1. Na3Cd2SbO6 in C2/m, (010) surface: r2SCAN surface energy 0.97 J/m2
2. La6TeO12 in R-3, rhombohedral, calcium atom occupying a lanthanum lattice site: derived from HSE06, and from the study of a defect (r2SCAN, against HSE06's band edges, with one trapped carrier's self-interaction removed) distance from the dopant's acceptor transition level to the nearer of the VBM and CBM 1.09 eV
3. SrYGe in I4/mmm: r2SCAN volume 30.4 Å^3/atom
4. KHg2I in Cmcm, orthorhombic: r2SCAN+rVV10 magnetic moment per atom 0.00 μB per atom
5. MgMo3Se4 in P1: r2SCAN volume 20.5 Å^3/atom
6. Bi2S3 in Ia-3, cubic: r2SCAN+rVV10 density ρ 6.19 g/cm^3, cohesive energy 3.23 eV/atom; vs lab value: Bi2S3 (Pnma): density 6.82 g/cm³, cohesive energy 2.89 eV per atom (heats of formation)
7. Mg2Hf3Se8 in P2_13, cubic: r2SCAN+rVV10 shear modulus G 22 GPa, Young's modulus E 58 GPa
8. Mg2RhAuSb2 in I-42d, tetragonal: r2SCAN+rVV10 B_0 94 GPa
9. LiGdHg7Zn7Se8S8 in Cm, monoclinic: r2SCAN+rVV10 shear modulus G 15 GPa, Young's modulus E 42 GPa
10. SrFe2O4 in I422: r2SCAN+U magnetic moment per atom 0.00 μB per atom
11. BeSi4O9 in C2: r2SCAN volume 11.9 Å^3/atom
12. Ba8O(O2)7 in I4mm, tetragonal: DD-RSH-CAM with spin-orbit coupling calculated band gap 5.61 eV
13. HoErOsB6 in Pbam, orthorhombic, (041) surface: LDA work function Φ 4.19 eV
14. RhAgHgSn in F-43m, (110) surface: RPBE (remark: relaxed again to a volume 8% larger than its try's) DFT (RPBE) adsorption energy for H* -0.03 eV
15. RbBe2ScAl6V2O18 in R-3m, rhombohedral, compare: mixture: LDA against the same mixture relaxed again E(compound) − E(competing-phase mixture) in DFT-LDA 51 meV atom⁻¹
16. Hf2Cr2C3 in C2/m, monoclinic: r2SCAN shear modulus G 146 GPa, Young's modulus E 349 GPa
17. ScTi2O5 in Cmcm, orthorhombic: r2SCAN volume 12.1 Å^3/atom
18. YHf2Zr10C8O8 in R-3m, rhombohedral, pH: 7: a Pourbaix diagram (r2SCAN, with tabulated energies of ions and oxides) ΔG_pbx (pH 7, 0 V) 1.45 eV/atom, fraction of non-O, non-H atoms dissolved or released as gas at pH 7 and 0 V 43 %, PBR based on oxygen-containing solid products (pH 7, 0 V) 1.1
19. CsAlAs2Se5 in P1, triclinic: r2SCAN volume 31.6 Å^3/atom
20. Cs2MnSe2 in Ibam, orthorhombic: r2SCAN+rVV10 ΔE_f -1.26 eV/atom
21. SrY2PO2N3 in Fmm2, orthorhombic: r2SCAN ΔE_f -2.26 eV/atom
22. K2Nb4Mo2O17 in P-3m1, trigonal: HSE06 ΔE_f -2.42 eV/atom
23. BeB2O4 in I-42d, tetragonal: HSE06 magnetic moment per atom 0.00 μB per atom
24. BaNi5Ga3 in P6_3/mmc, hexagonal: r2SCAN B_0 102 GPa